DFT results

[r2SCAN] BaSnN2 (I-42d): r2SCAN gap without the coupling = 1.92 eV
[r2SCAN] Ag2CdSiSeS3 (Cm): r2SCAN gap without the coupling = 1.22 eV
[r2SCAN] BiNa2RbF6 (R3): r2SCAN gap without the coupling = 5.38 eV
[r2SCAN] Y2GeO4(CO3) (P-1): r2SCAN gap without the coupling = 5.02 eV
[r2SCAN] Ag2MgGaF7 (Imma): r2SCAN gap without the coupling = 2.21 eV
[r2SCAN] Tl4KF5 (I4/m): r2SCAN gap without the coupling = 3.35 eV
[r2SCAN] C14H17NO2 (P21): r2SCAN gap without the coupling = 4.62 eV
[r2SCAN] TlCsF3 (Fm-3m): r2SCAN gap without the coupling = 2.59 eV
[r2SCAN] Zn3CdSe4 (P-43m): r2SCAN gap without the coupling = 1.57 eV [experiment: Zn3CdSe4 (alloy, F-43m): band gap = 2.46 eV (film, 15 K, photoluminescence)]
[r2SCAN] AlAgNa2P2 (Ibam): r2SCAN gap without the coupling = 1.53 eV
[r2SCAN] ZnLiPS4 (I-4): r2SCAN gap without the coupling = 3.08 eV [experiment: optical gap = 3.38 eV (at an unstated temperature)]
[r2SCAN] KSnBrF2 (P21/m): r2SCAN gap without the coupling = 3.97 eV
[r2SCAN] CuHgSeBr (Pmma): r2SCAN gap without the coupling = 0.90 eV
[r2SCAN] C18H18N2S2 (Cc): r2SCAN gap without the coupling = 3.03 eV
[r2SCAN] C10H18O2 (P2_1): r2SCAN gap without the coupling = 4.13 eV
[r2SCAN] LuRb3P2 (Ibam): r2SCAN gap without the coupling = 1.19 eV